First-principles data

## AlInN₂ (space group P4̄m2)
GGA-PBEsol results
incompressibility: 166 GPa

## BaSrZrTiO₆ (space group Pmmm)
MACE-MPA-0 (machine-learned potential) results
incompressibility: 157 GPa

## Mg₂Zn₃O₅ (space group I4̄m2)
GGA-PBEsol results
incompressibility: 135 GPa

## In₄GaPAs₄ (space group I4̄m2)
MACE-MPA-0 (machine-learned potential) results
incompressibility: 57 GPa

## PtPBr (space group P3m1)
PBE+D3(BJ) results
incompressibility: 36 GPa

## In₃Ga₂PAs₄ (space group Imm2)
GGA-PBE results
incompressibility: 55 GPa

## AgInTe2 (space group I-42d)
LDA results
incompressibility: 53 GPa
observed: bulk modulus 34.01 GPa (powder)

## Co₆Fe₄NiPt (space group Fmm2)
EAM (force field) results
incompressibility: 166 GPa

## Hg₄ZnTe₅ (space group Imm2)
PET-OMat-S+D3(BJ) (machine-learned potential) results
incompressibility: 40 GPa

## Al₂NP (space group R3m)
r2SCAN+rVV10 results
incompressibility: 124 GPa

## ZnCdAl₄O₈ (space group F4̄3m)
GGA-PBE results
incompressibility: 180 GPa

## Cu₂ZnSnSTe₃ (space group P1)
PET-OMat-S (machine-learned potential) results
incompressibility: 50 GPa